With DFT-PBE, we obtain for MoCrO₆ (P4mm) (remark: doubtful: it relaxed to a cell whose proportions differ from the given one's by over 8%) a formation energy from the elements of -1.62 eV atom⁻¹. Measurements on GeS (Pnma) find a formation enthalpy of -69 kJ/mol (298 K). With LAK, we obtain for rock-salt GeS (Fm-3m) (remark: doubtful: it includes the strain energy of another functional's geometry) a formation energy from the elements of -0.07 eV atom⁻¹. With DFT-PBEsol, we obtain for CsKPb2I6 (P4/mmm) a formation energy from the elements of -1.10 eV atom⁻¹. Calculations on Fe₇Tm₃C₂ (P6₃/mmc) with DFT-PBE yield a formation energy from the elements of -0.16 eV atom⁻¹. Calculations on Al₂Ga₂NP₃ (Pm) with DFT-PBE yield a formation energy from the elements of -0.52 eV atom⁻¹. With PET-OMat-S (machine-learned potential), we obtain for chalcopyrite GaLiSe₂ a formation energy from the elements of -0.92 eV atom⁻¹. Calculations on Au₄Ge₃ (R3̄m) with MACE-MPA-0 (machine-learned potential) (remark: doubtful: it includes the strain energy of another functional's geometry) yield a formation energy from the elements of 0.12 eV atom⁻¹. With LAK, we obtain for YNb (R-3m) a formation energy from the elements of 0.50 eV atom⁻¹. Experiment gives ZnS (sphalerite, F-43m) a formation enthalpy of -202.9 kJ/mol (298 K). Calculations on ZnS (P3m1) with MACE-MPA-0+D3(BJ) (machine-learned potential) yield a formation energy from the elements of -0.87 eV atom⁻¹. Calculations on Zr₂HfSiO₈ (Amm2) with DFT-r2SCAN (remark: doubtful: it includes the strain energy of another functional's geometry) yield a formation energy from the elements of -3.30 eV atom⁻¹. With DFT-PBE, we obtain for CSiO₄ (R3̄m) a formation energy from the elements of -1.64 eV atom⁻¹. With optB88-vdW, we obtain for ZrWS₂Se₂ (Pm) (remark: doubtful: it includes the strain energy of another functional's geometry) a formation energy from the elements of -0.99 eV atom⁻¹. Calculations on K2Zn3P2I2 (Ima2) with DFT-PBEsol (remark: doubtful: it includes the strain energy of another functional's geometry) yield a formation energy from the elements of -0.63 eV atom⁻¹. With DFT (LDA), we obtain for Cu₃Au₃Sb₂ (Pmm2) a formation energy from the elements of 0.08 eV atom⁻¹. Calculations on AlInO₃ (C2/m) with DFT-r2SCAN (remark: doubtful: it includes the strain energy of another functional's geometry) yield a formation energy from the elements of -2.53 eV atom⁻¹. Calculations on Cu2SnO4 (I-42m) with r²SCAN+rVV10 (remark: doubtful: it includes the strain energy of another functional's geometry) yield a formation energy from the elements of -0.99 eV atom⁻¹. Calculations on Ga₃InO₆ (R3̄) with MACE-MPA-0 (machine-learned potential) yield a formation energy from the elements of -1.89 eV atom⁻¹. With DFT (LDA), we obtain for HfWO₄ (Cmmm) (remark: doubtful: it includes the strain energy of another functional's geometry) a formation energy from the elements of -2.89 eV atom⁻¹. Calculations on InLuTe₂ (I4/mcm) with SevenNet-0 (machine-learned potential) yield a formation energy from the elements of -0.75 eV atom⁻¹. Calculations on Ga₂SeS (R3m) with PBE+D3(BJ) yield a formation energy from the elements of -0.64 eV atom⁻¹. Calculations on Ge₃C (Cm) with DFT-PBE yield a formation energy from the elements of 0.46 eV atom⁻¹. Calculations on TaTiSi (Pnma) with AM05 yield a formation energy from the elements of -0.66 eV atom⁻¹. Calculations on Ti₄HfC₂N₃ (Imm2) with PET-OMat-S (machine-learned potential) yield a formation energy from the elements of -1.45 eV atom⁻¹. With SevenNet-l3i5 (machine-learned potential), we obtain for TaNb3As2P2 (Pmm2) a formation energy from the elements of -0.80 eV atom⁻¹. With MACE-MPA-0 (machine-learned potential), we obtain for Zn₂SnMgO₄ (Pm) a formation energy from the elements of -1.69 eV atom⁻¹. Calculations on Co2Ni2GeSi (P-6m2) with MACE-MPA-0 (machine-learned potential) yield a formation energy from the elements of -0.30 eV atom⁻¹. Calculations on Fe₂Ba₃O₅Se (P4/mmm) with DFT-PBEsol yield a formation energy from the elements of -2.00 eV atom⁻¹. With DFT-PBEsol, we obtain for Nb₄AsP₃ (Cc) (Cc order with 38% unlike pairs) (remark: doubtful: it includes the strain energy of another functional's geometry) a formation energy from the elements of -0.98 eV atom⁻¹. With PET-OMAD-S (machine-learned potential), we obtain for In₃AgAs₂Se₂ (P4̄m2) a formation energy from the elements of -0.28 eV atom⁻¹. Experimentally, PtSi (Pnma) has a formation enthalpy of -120 kJ/mol, or -0.62 eV/atom (298.15 K). Calculations on PtSi (P6₃mc) with DFT-r2SCAN yield a formation energy from the elements of -0.42 eV atom⁻¹. With DFT-PBEsol, we obtain for a 2D sheet of InSe a formation energy from the elements of -0.46 eV atom⁻¹. With PET-OMat-S (machine-learned potential), we obtain for AlPtZrHf (F4̄3m) a formation energy from the elements of -0.38 eV atom⁻¹.